Compound & Symmetry & System & measured & Functional & Remark & Ionization potential (IP) [eV] \\
\hline
InGaAlP₃ & Cm & (010) surface plane, film 6.0 angstroms in thickness & - & DFT-PBE & - & 5.5 \\
ZnTiO₂Cl₂ & - & 2D slab & - & DFT (LDA) & doubtful & 7.7 \\
BiSbSeTe2 & R3m & sheet, 2 layers & - & rev-vdW-DF2 & doubtful & 5.1 \\
ZrS₂ & - & V_Zr[0] in a sheet, supercell of 36 atoms & - & PW91 & doubtful & 6.4 \\
In2TeSe & R3m & sheet, 1 layer & - & HSE06@PBE & doubtful & 5.7 \\
Al₃PAs₂ & I4̄m2 & (100) surface plane, film 9.9 angstroms in thickness & - & RPBE & - & 5.2 \\
CsLiTeO₄ & I4̄ & (100) surface plane, film 6.0 angstroms in thickness & - & DFT-PBE & - & 5.8 \\
GeS & R3m & (112̄0) surface plane, film 7.5 angstroms in thickness & GeS (orthorhombic layered, Pnma): ionisation energy 5.74 eV (XPS) & DFT-PBE & - & 5.0 \\
SrCaPCl & P4/mmm & (110) surface plane, film 9.1 angstroms in thickness & - & DFT-PBEsol & - & 3.4 \\
Cs2AgGaF6 & Fm-3m & (110) surface, 12.7 Å film & - & PBE+D3 & - & 6.4 \\
SnPtSe₄ & P2/m & 2D slab, 1 ML & - & DFT (LDA) & - & 5.6 \\
CaF₂ & - & (010)-oriented slab, roughly 7 Å in thickness, outermost F sites occupied by Cl & - & HSEsol & - & 9.1 \\
marcasite FeS₂ & Pnnm & (010) surface plane, film 13.5 angstroms in thickness & - & DFT-PBE & doubtful & 5.0 \\
rutile TiO₂ & P4₂/mnm & (110) surface plane, film 13.0 angstroms in thickness & ionisation energy 8 eV ((110) face) & r2SCANh & - & 8.3 \\
In2GaN2As & P3m1 & (11-20) surface, 3.6 Å film & - & DFT-PBEsol & - & 5.3 \\
antifluorite Na₂Te & - & (110) surface plane, film 12.9 angstroms in thickness & - & revPBE+D3(BJ) & - & 4.5 \\
Ga2PAs & P3m1 & (11-20) surface, 7.8 Å film & - & DFT (LDA) & - & 5.5 \\
CuInSe₂ & P3m1 & (112̄0) surface plane, film 6.1 angstroms in thickness & CuInSe2 (I-42d): ionisation energy 5.65 eV (single crystal, (011) face, photoelectron spectroscopy) & PBE+D3(BJ) & - & 5.0 \\
Al5GaSb6 & Cm & (010) surface, 19.8 Å film & - & vdW-DF2 & - & 4.8 \\
InAlP₂ & Pmc2₁ & (110) surface plane, film 10.4 angstroms in thickness & - & DFT-r2SCAN & - & 5.6 \\
Ga₂Al₂P₃As & Cm & (010) surface plane, film 5.9 angstroms in thickness & - & r2SCAN+rVV10 & - & 5.7 \\
Sb4Se3Te3 & C2/m & (010) surface, 8.3 Å film & - & HSEsol & - & 5.2 \\
AsSbCl₃I₃ & - & 2D slab & - & DFT-PBE & doubtful & 6.9 \\
zinc-blende CdSe & - & (110) surface plane, film 10.8 angstroms in thickness & CdSe (phase not stated): ionisation energy 6.62 eV (single crystal, (110) face, 1x1 surface) & DFT-PBEsol & - & 5.7 \\
SiSn & F-43m & (110) surface, 10.7 Å film, hydrogen-capped & - & DFT-PBE & - & 4.6 \\
SnGeSSe & P21/m & sheet, 2 layers & - & DFT (LDA) & - & 4.9 \\
antifluorite K₂S & - & (111) surface plane, film 16.6 angstroms in thickness & - & PBE+D3 & - & 3.2 \\
Si₂Ge₂H & - & 2D slab, bromine replacing the outermost hydrogen & - & DFT-PBE & - & 5.4 \\
LiInTe2 & P3m1 & (11-20) surface, 4.5 Å film & - & DFT-PBEsol & - & 5.8 \\
Pb₂SSe & P4/mmm & (110) surface plane, film 9.0 angstroms in thickness & - & DFT-PBEsol & - & 4.4 \\
Sb2S3 & - & sheet & - & HSE06+D3(BJ) & - & 5.9 \\
BaNCSCl & P21/m & (010) surface, 9.1 Å film & - & PBE0@PBE & - & 6.8 \\